Benchmark for C13H14BN3O (P1)

Volume: calculated: r2SCAN+rVV10 9.63 Å³/atom | expt.: 10.20 Å³/atom (293 K, diffraction)